{"compound": "lithium oxide", "space_group": "P42/mnm, No. 136", "system": "initial space group P42/mnm", "method": "DD-r²SCANH", "calculated energy gap [eV]": 6.89, "measured": "Li2O (Fm-3m): optical gap 6.6 eV (optical absorption)"}
{"compound": "ordered In0.25Al0.75Sb", "space_group": "Pmm2, No. 25", "method": "PBEsol+D3(BJ)", "atomic volume [A^3/atom]": 29.8}
{"compound": "BaC2", "space_group": "C2/m", "method": "PBEsol", "remark": "without LO-TO splitting", "highest phonon wavenumber at q = 0 (without LO–TO splitting) [cm^-1]": 1858, "measured": "BaC2 (I4/mmm): highest zone-centre phonon 1832 cm⁻¹ (powder)"}
{"compound": "Si3Ni2", "space_group": "I4/mmm, No. 139", "method": "PET-OMat-S (machine-learned potential)", "enthalpy of formation [eV/atom]": -0.14}
{"compound": "Al2B3N5", "space_group": "Imm2, No. 44", "system": "-1% biaxial strain parallel to (001)", "method": "HSE06+BSE", "refractive index n at 589 nm with electron-hole interaction": 2.185}
{"compound": "SrMgAu2Al2", "space_group": "P-3m1, No. 164", "method": "SevenNet-0 (machine-learned potential)", "atomic volume [A^3/atom]": 22.2}
{"compound": "CsKTl2O2", "space_group": "Cm", "method": "r²SCAN", "remark": "without LO-TO splitting", "highest phonon wavenumber at q = 0 (without LO–TO splitting) [cm^-1]": 371}
{"compound": "TiB", "space_group": "P21/m", "method": "HSE06", "atomic volume [A^3/atom]": 10.4, "measured": "TiB (Pnma): volume 10.67 Å³/atom (diffraction)"}
{"compound": "HfTi5Mo2Ga4", "space_group": "C2/m, No. 12", "system": "+1.6% biaxial strain parallel to (001)", "method": "r²SCAN", "remark": "without LO-TO splitting", "highest phonon wavenumber at q = 0 (without LO–TO splitting) [cm^-1]": 293}
{"compound": "Ba3SSe2", "space_group": "P-3m1", "method": "LDA", "atomic volume [A^3/atom]": 33.2}
{"compound": "CaPdAuGa", "space_group": "R3m, No. 160", "method": "r²SCAN", "remark": "doubtful: two programs disagree under PBEsol", "D(E) averaged from about 0.2 eV below to about 0.2 eV above E_F [states/eV per atom]": 0.427, "average electron speed at the Fermi level [10⁵ m/s]": 7.793, "Drude plasma energy ħω_p averaged over directions [eV]": 6.418, "in-plane Drude plasma frequency [eV]": 7.341, "bare c-axis plasma frequency ω_p,c [eV]": 3.972, "ρ × λ (directional average) [10⁻¹⁶ Ω m²]": 10.92}
{"compound": "tin antimonide", "space_group": "R3m, No. 160", "system": "in the unit cell of BiSb", "method": "HSE06", "min. optical phonon freq. at Γ (imag. as negative) [cm^-1]": 103.3}